Simulation summary

Calculations on zirconium germanate [I-4m2] with r2SCAN meta-GGA yield a harmonic average of the effective mass of holes over crystal directions of 4.717 m_0, a G_VRH of 58.74 GPa, a VRH-averaged elastic modulus E of 159.7 GPa, a second-order elastic constant C11 of 317.3 GPa and a second-order elastic constant C12 of 109.4 GPa.
With PBE0, we obtain for CoNa5O2S [P4/mmm] (under biaxial strain of -1% in the (001) plane) a largest atomic spin magnetic moment of 1.942 Bohr magnetons.
Calculations on BGaNP [P3m1] with PET-MAD-S 1.6+D3(BJ) (machine-learned potential) yield a bulk modulus B of 164 GPa.
Calculations on In4GaP5 [Imm2] (-1.2% uniaxial strain along [001]) with MACE-MPA-0 (machine-learned potential) yield an E_strain of 0.603 meV per atom and a σ_uniaxial (tensile > 0) of -0.630 GPa.
With PET-OMAD-S (machine-learned potential), we obtain for β-Si3N4 [P63/m] an average volume per atom of 10.5 Å3/atom. As measured, Si3N4 (P63/m) has a volume of 10.40 Å³/atom (295 K, diffraction).
With DFT (PBE), we obtain for L11 CoPt [R-3m] an average volume per atom of 13.6 Å3/atom. When CoPt (P4/mmm) is measured, the volume is 13.34 Å³/atom (diffraction).
Calculations on Ga3BP4 [R3m] with DFT (PBEsol) yield an enthalpy of formation of -0.23 eV/atom.
Calculations on BGa2N4Sc [Pm] (fixed Ga2AlBN4 cell) with vdW-DF yield an electron effective mass of 0.35 m_0.
Calculations on Cd2SeTe [P-4m2] with PBEsol+D3(BJ) yield an average volume per atom of 29.7 Å3/atom.
With HSE06 hybrid DFT, we obtain for Mg4Se3Te [R3m] (under biaxial strain of -3% in the (0001) plane) a theoretical smallest valence-to-conduction band gap at the same k-point of 2.191 eV.
Calculations on BInN2 [I-42d] with DFT (PBE) yield an electron effective mass of 0.30 m_0.
With DFT (PBE), we obtain for hafnium titanate [P2_1/m] (at 6 gigapascals) an average volume per atom of 10.6 Å3/atom.
Calculations on BiGaGe2Te5 [P3m1] with rev-vdW-DF2 yield an enthalpy of formation of -0.14 eV/atom.
Calculations on InMo6S8 [R-3] (under biaxial strain of -1.5% in the (0001) plane) with GFN1-xTB (tight binding) yield an average volume per atom of 17.5 Å3/atom.
Calculations on MoSe6SnV [P3m1] with rev-vdW-DF2 yield a unit-cell parameter a of 3.561 Å, a lattice parameter c of 18.14 Å, a mass density of 6.165 g/cc and an average nearest-neighbour interatomic distance of 2.596 Å.
With r2SCAN meta-GGA, we obtain for Hf2Zr3VN6 [C2] (-1.5% uniaxial strain along [010]) a unit-cell parameter a of 5.537 Å, a b-axis lattice constant of 9.450 Å, a lattice parameter c of 5.510 Å, a mass density of 9.326 g/cc, an average nearest-neighbour interatomic distance of 2.224 Å and a min. Hf–1NN distance of 2.202 Å.